Simulation summary

TiPtNi2 (P4/mmm) by SOGGA => elastic modulus C13 176.0 GPa, elastic modulus C33 353.1 GPa, elastic modulus C44 158.3 GPa, free-carrier plasma energy averaged over all directions 2.619 eV, in-plane Drude plasma frequency 2.732 eV, free-carrier plasma energy in the c direction 2.380 eV
rhombohedral ZnIn2S4 (R3m, No. 160), +1.5% biaxial strain parallel to (0001) by DD-RSH-CAM => calculated energy band gap 1.49 eV [measured: ZnIn2S4 (R3m): optical gap 2.99 eV (from a fit that assumes a direct allowed transition, at 91 K, by optical absorption, on a single crystal)]
CaCu4Sb2 (R-3m, No. 166) by DFT-r2SCAN (remark: without LO-TO splitting) => ω_max(Γ) 195 cm⁻¹
In4Bi (P-3m1, No. 164), +1.6% strain applied along the [1-100] axis by MACE-MPA-0 (machine-learned potential) => volume 28.9 Å³/atom
Ba2ZnCd3Ge4 (C222, No. 21) by DFT-r2SCAN => heat of formation -0.42 eV/atom
La2AsSe (P4/mmm, No. 123) by DFT-r2SCAN => elastic modulus C13 22.26 GPa, elastic modulus C33 174.4 GPa, elastic modulus C44 27.93 GPa, isotropic Poisson ratio (VRH) 0.259, longitudinal sound velocity vl (polycrystalline) 4.569 km s⁻¹, polycrystalline transverse sound velocity 2.607 km s⁻¹
Fe4Co5 (I4/mmm, No. 139), keeping the Fe4Pd5 lattice by HISS (remark: doubtful: it relaxed to a cell whose proportions differ from the given one's by over 8%) => net magnetic moment μ 2.58 μ_B/atom
Ag2GeTe3 (Cmc21, No. 36) by DFT-r2SCAN (remark: without LO-TO splitting) => ω_max(Γ) 232 cm⁻¹
Hf5TiMo2Ga4 (Cm, No. 8) by DFT-PBEsol => incompressibility 145 GPa
Mg4HgTe5 (R3m) by DFT-r2SCAN => harmonic average of the effective mass of holes over crystal directions 0.274 m_e
Sn2GeSi5 (P3m1, No. 156) by DFT-HSE06 => volume 23.8 Å³/atom
Cd2GeSiAs4 (I-4, No. 82), 3 GPa by DFT-PBEsol => lowest zone-center optical phonon frequency (negative if imaginary) 35.50 cm⁻¹
Pb4MgSe2Te3 (R3m, No. 160) by MACE-MPA-0 (machine-learned potential) => lowest zone-center optical phonon frequency (negative if imaginary) 27.80 cm⁻¹
Mg6HgO7 (Immm, No. 71) by PET-OMAD-S (machine-learned potential) => Voigt–Reuss–Hill shear modulus 83.11 GPa, polycrystalline Young's modulus (Hill) 210.0 GPa, isotropic Poisson ratio (VRH) 0.263, longitudinal sound velocity vl (polycrystalline) 6.959 km s⁻¹, polycrystalline transverse sound velocity 3.945 km s⁻¹, Debye temperature from elastic constants 602.5 K
graphite (C) (P63/mmc), +1% uniaxial strain along [1-100] by vdW-DF3-opt1 => lowest zone-center optical phonon frequency (negative if imaginary) 48.03 cm⁻¹
In2GaN3 (P-3m1), +0.75% uniaxial strain along [0001] by DFT (LDA) => volume 11.2 Å³/atom